MoVSr2O6 (space group Fm-3m, No. 225) by DFT (r2SCAN) -> bulk modulus 177 GPa
CuLiO2 (space group I4_1/amd, No. 141) by r²SCAN+U -> crystal density 5.09 g/cm³, energy relative to the most stable decomposition products 36 meV per atom
Tl2NiMnO6 (space group R3) by r²SCAN+U -> bulk modulus 148 GPa
calcite-type ScBO3 (01-12) surface by r²SCAN+rVV10 -> surface formation energy 1.32 J m⁻²
MoON (space group Pc, No. 7) by DFT (r2SCAN) -> volume per atom 11.3 Å³ per atom
Li2PdCuH6 (space group Fm-3m), spin-orbit: if heavy by DFT (r2SCAN) -> logarithmic average phonon frequency ω_log in r2SCAN, including any spin-orbit correction 56.4 meV, clean-limit λL (r2SCAN, SOC-corrected where applicable) 44 nm, coherence length ξ of the defect-free superconductor from r2SCAN, with any correction for spin-orbit interaction 27 nm, relative spread of the superconducting gap over the Fermi surface (r2SCAN, with any SOC correction) 23 %, r2SCAN λ⟨ω²⟩ with spin-orbit correction where applied 7809 meV²
Ta2P (space group P6_3/mmc, No. 194) by a learned potential, harmonic, on a structure that the potential relaxed and DFT didn't -> lowest zone-center optical phonon frequency (MLIP, imaginary shown as negative) -39 cm⁻¹, ω_max(Γ) (MLIP, no LO-TO splitting) 395 cm⁻¹, MLIP-predicted frequency of the softest cell-doubling mode (negative for an unstable mode) -28 cm⁻¹, most negative phonon frequency (MLIP, 0 if no imaginary modes) -39 cm⁻¹, highest phonon frequency from a machine-learned interatomic potential 399 cm⁻¹
Sn2AuLi2 (space group I4_1/amd, No. 141) by DFT (r2SCAN) -> volume per atom 20.8 Å³ per atom
ScSiTe3 (space group R-3, No. 148), temperature: 300 by r²SCAN+rVV10 -> phonon thermal conductivity along the c axis at 300 K from r2SCAN Boltzmann transport calculations 1.18 W/(m K)
TiRb2As2 (space group Ibam, No. 72) by DFT (r2SCAN) -> high-frequency dielectric constant ε∞ 7.84
V2CaO6 (space group C2/m, No. 12) by r²SCAN+U (remark: without LO-TO splitting) -> highest Γ-point phonon frequency 1001 cm⁻¹; vs measured: highest zone-centre phonon 958 cm⁻¹ (powder, Raman spectroscopy)
ZrY2O5 (space group Cmcm, No. 63) by r²SCAN0 -> ΔHf -3.87 eV per atom
Ir2Mo (100) surface (space group Pmmn, No. 59) by DFT (r2SCAN) -> surface formation energy 2.58 J m⁻²
MgCdSi2As2P2 (space group P1) by DFT (r2SCAN) -> ε_elec from r2SCAN 9.28
Al2FeN3 (space group I-4m2, No. 119), temperature: 300 by Boltzmann equation in r²SCAN (remark: without scattering by spins) -> Tr(κL)/3 at 300 K from DFT (r2SCAN) and the Boltzmann transport equation 124.82 W/(m K), 300 K lattice thermal conductivity (LTC) in the lowest-κ direction from r2SCAN Boltzmann transport calculations 92.80 W/(m K), κph anisotropy ratio (max/min, 300 K, r2SCAN-BTE) 1.52
Sc4Se3S2 (space group C2/m), (101) surface by r²SCAN+rVV10 -> work function 3.64 eV